With r2SCAN+rVV10, we obtain for a Cs (110)/MgBr₂ (0001) junction (remark: this method failed a lab check: work of separation) a work of separation of 0.120 J/m^2.
Calculations on trigonal C₅V₆ with r2SCAN yield a density of 5.69 g/cm³, a formation energy with respect to competing phases of -25 meV atom⁻¹, an E_coh of 6.67 eV per atom and a total density of states (TDOS) at EF of 0.51 per eV per atom.
Calculations on a SrMg₂Bi₂ (101̄1)/hexagonal Si₃N₄ (101̄0) heterostructure with r2SCAN+rVV10 with HSE06 band edges yield a valence-band offset (SrMg₂Bi₂ minus Si₃N₄) of 2.93 eV and a conduction-band offset (SrMg₂Bi₂ minus Si₃N₄) of -2.29 eV.
With r2SCAN+rVV10 with HSE06 band edges, we obtain for a ZnTe (100)/cubic CuI (100) heterostructure, lattice match 2 a valence-band offset (ZnTe minus CuI) of -0.350 eV and a conduction-band offset (ZnTe minus CuI) of -0.872 eV.
Calculations on a Ru (101̄0)/PbClF (001) stack with r2SCAN+rVV10 with HSE06 band edges (remark: this method failed a lab check: a barrier's change between two metals on one substrate) yield an electron Schottky barrier of 0.645 eV and a hole Schottky barrier of 3.64 eV.
Calculations on an InAs (111)A/Sb₂Te₃ (0001) junction with r2SCAN+rVV10 yield a work of separation of 0.403 J/m^2, a shortest interatomic distance across the interface of 3.18 angstrom and an interface dipole of 0.111 eV.
As measured, CaSnO3 (Pnma) has a shear modulus of 88 GPa (powder, ultrasonic interferometry). Calculations on perovskite calcium tin oxide with r2SCAN yield a shear modulus of 89 GPa and a Young's modulus of elasticity of 227 GPa.
Calculations on Bi on In2AsP(001) with r2SCAN with HSE06 band edges (remark: this method failed a lab check: a barrier's change between two contacts on one III–V crystal; this method failed a lab check: a barrier's change between two nitrides or other such compounds on Si or Ge) yield an electron Schottky barrier of 0.178 eV and a hole Schottky barrier of 0.573 eV.
Calculations on a cubic CdS (110)/MoSe₂ (0001) junction with r2SCAN+rVV10 yield a work of separation of 0.269 J/m^2, a shortest interatomic distance across the interface of 3.37 angstrom and an interface dipole of 0.219 eV.
With r2SCAN+rVV10, we obtain for a KCl (100)/hexagonal MoTe₂ (0001) junction a work of separation of 0.232 J/m^2, a shortest interatomic distance across the interface of 3.80 angstrom and an interface dipole of -0.236 eV.
Calculations on Fe₂NdO₅Ra [P4/mmm, no. 123] with r2SCAN (remark: 4f moments left out) yield a magnetic moment per atom of 0.0 μB/atom.
With r2SCAN+rVV10, we obtain for a cubic C (111)/TiO₂ (110) [P4₂/mnm] junction a shortest interatomic distance across the interface of 1.39 angstrom.
With r2SCAN+rVV10, we obtain for monolayer WSi₂N₄ in contact with Pt (111) an unrelaxed W_sep of 0.554 J/m^2, an interfacial spacing of 3.11 angstrom, a work function Φ of the contact of 5.82 eV and an E_vac(with sheet) − E_vac(without sheet) of -0.951 eV.
With r2SCAN, we obtain for Y₃Si₅ deposited on ZnS (110) an interface energy of -0.312 J/m^2.
Calculations on P63/mmc MnAs(10-11) on P63/mmc Li3P(0001) with r2SCAN+rVV10 with HSE06 band edges (remark: this method failed a lab check: a barrier's change between two metals on one substrate) yield an electron Schottky barrier of 0.187 eV and a hole Schottky barrier of 1.10 eV.
With r2SCAN+rVV10 with HSE06 band edges, we obtain for a Nb₂GaC (0001)/AlN (0001)B stack, lattice match 2 (remark: this method failed a lab check: a barrier's change between two metals on one substrate) an electron Schottky barrier of 1.26 eV and a hole Schottky barrier of 4.38 eV.